CaSn2Sb2 [No. 164] by PBEsol => formation energy from the elements -0.26 eV/atom
ordered In0.375Ga0.625N [No. 6] by r2SCAN => average electron effective mass 0.13 m_e
ordered W0.5Mo0.5S2, nanosheet by PBEsol (remark: without LO-TO splitting) => top zone-centre optical mode 461 cm^-1
c-boron nitride by PBE => ε∞ (isotropic average) 4.615 [experiment: electronic permittivity 4.5]
β-trisilicon tetranitride by PBE => density 3.134 g/cm^3, mean nearest-neighbor separation 1.744 Å, lattice parameter a 7.661 Å, cell parameter along the c axis 2.925 Å, shortest interatomic distance involving Si 1.742 Å [experiment: density 3.2 g/cm³ (β, whisker), a = 7.608, c = 2.91 Å (β)]
Mo2TiS3Se3, nanosheet by PBEsol (remark: doubtful) => work function φ 4.93 eV
NaLaHf2O6 [No. 65] by MACE-MPA-0 (machine-learned potential) => lowest optical phonon frequency at Γ (imaginary shown as negative) -94.70 cm^-1
YSc2InN4 [No. 166], -3.6% uniaxial strain along [0001], other dimensions held by PBEsol (remark: without LO-TO splitting) => top zone-centre optical mode 629 cm^-1